OsSb2 (space group Pnnm) by r²SCAN+rVV10 => a-axis lattice constant 5.953 Å, cell parameter along the b axis 6.703 Å, cell length c 3.225 Å [experimental value: a = 5.912, c = 3.196 Å (on the paper's own axes)]
CsPbI2Br (space group Pnma) by HSE06, corrected for spin-orbit coupling => formation energy -1.2 eV per atom
skutterudite LaRu4Sb12 by HSE06+D3 (remark: perhaps far from converged in the k-mesh) => shear modulus (isotropic average) 62.7 GPa, isotropic modulus of elasticity E 161 GPa, isotropic Poisson ratio ν 0.286, elastic stiffness constant C11 249 GPa, elastic stiffness constant C12 64.4 GPa, elastic stiffness constant C13 64.4 GPa [experimental value: C11 167.6 GPa (single crystal, 77 K, ultrasound)]
zinc-blende GaAs (space group F-43m), at the r2SCAN geometry by G₀W₀@HSE06 => computed band-gap energy 1.7 eV [experimental value: band gap 1.4 eV (cubic, 298 K)]